Calculated properties

With r2SCAN meta-GGA, we obtain for Ag3BaGe (I4mm) (at the lattice parameters of BaAg3Pb) an electronic density of states near the Fermi level (within about 0.2 eV) of 0.426 states/eV per atom.
With DFT-LDA, we obtain for TiAg2MgSe4 (I-4) a volume per atom of 24.4 Å^3/atom.
Calculations on Al4In3P4As3 (R3m) with PET-OMat-S (machine-learned potential) yield a second-order elastic constant C44 of 30.10 GPa, a Poisson's ratio νH in the Hill approximation of 0.274, an empirical-model Hv of 5.150 GPa, a longitudinal wave velocity of the polycrystalline aggregate of 5.291 km/s, a polycrystalline transverse sound velocity of 2.953 km/s and a θD^el of 338.0 K.
With OFR2, we obtain for full-Heusler Co2MnGe a magnetic moment per atom of 1.25 μB per atom. As measured, it has a saturation moment per atom of 1.246 μB (L21 Heusler, 5 K, SQUID magnetometry).